| compound | space group | measured | theory | remark | computed E$_{gap}$ [eV] |
|---|---|---|---|---|---|
| SrSiN2 | P21/c | optical gap 4.2 eV (roughly, at an unstated temperature) | DFT (r2SCAN) | - | 3.40 |
| Ag3P11 | Cm | - | hybrid DFT (HSE06) | - | 1.44 |
| post-perovskite calcium metastannate | - | CaSnO3 (Pnma): band gap 4.6 eV (powder, diffuse reflectance) | hybrid DFT (HSE06) | - | 4.32 |
| Cs2WO4 | Pnma | - | hybrid DFT (HSE06) | - | 6.40 |
| CuGaOS | P4/nmm | - | hybrid DFT (HSE06) | - | 0.41 |
| SrB$_{2}$O$_{4}$ (strontium metaborate) | Pbcn, no. 60 | - | an optimally tuned hybrid with spin-orbit coupling | - | 8.78 |
| InHg$_{2}$AgTe$_{4}$ | I-42m, no. 121 | - | hybrid DFT (HSE06) | - | 0.48 |
| Pd3Te4 | P-3m1 | Pd1.5Te2 (alloy): band gap 0 eV (a metal, no gap) | DFT (r2SCAN) | - | 0.00 |
| PrSeF | P4/nmm | - | hybrid DFT (HSE06) | 4f levels left out | 1.74 |
| ZnCu$_{2}$SiSe$_{2}$S$_{2}$ | C2, no. 5 | - | an optimally tuned hybrid with spin-orbit coupling | - | 2.28 |
| V2O5 | C2/m | V2O5 (Pmmn): band gap 2.34 eV | GW (G0W0 from r2SCAN) | - | 3.15 |
| V$_{3}$In$_{12}$PdO$_{28}$ | P1, no. 1 | - | DFT (r2SCAN) | - | 0.32 |
| ZrPb$_{2}$S$_{4}$ | Pbam, no. 55 | - | hybrid DFT (HSE06) | - | 1.55 |
| MgSrO$_{2}$ | Pnma, no. 62 | - | DFT (r2SCAN) | - | 3.82 |
| Al$_{4}$MnCdSe$_{8}$ | P-4, no. 81 | - | DFT (r2SCAN) | - | 2.53 |
| TlAsO$_{2}$ | Pbcm, no. 57 | - | hybrid DFT (HSE06) | - | 3.22 |
| triclinic disilver dimolybdate | - | band gap 2.63 eV (diffuse reflectance) | hybrid DFT (HSE06) | - | 2.40 |
| Ba$_{3}$SiO$_{5}$ (tribarium silicate) | I4/mcm, no. 140 | - | G0W0 with spin-orbit coupling | - | 5.66 |
| ZnCdMg$_{6}$O$_{8}$ | P4/mmm, no. 123 | - | hybrid DFT (HSE06) | - | 2.96 |
| Mg16In7SbP8N32 | Cm | - | G0W0 with spin-orbit coupling | - | 2.24 |
| SnGa$_{4}$Sb$_{2}$Te | I-42m, no. 121 | - | hybrid DFT (HSE06) | - | 0.67 |
| CuCd2GaTe4 | I-42m | - | HSEsol | - | 1.34 |
| Ga$_{7}$Cd$_{8}$SbP$_{8}$S$_{8}$ | P1, no. 1 | - | DD-r2SCANH with spin-orbit coupling | - | 1.48 |
| CdCa$_{2}$As$_{2}$ | Cm, no. 8 | band gap 1.0 eV (UV/vis absorption) | hybrid DFT (HSE06) | - | 1.43 |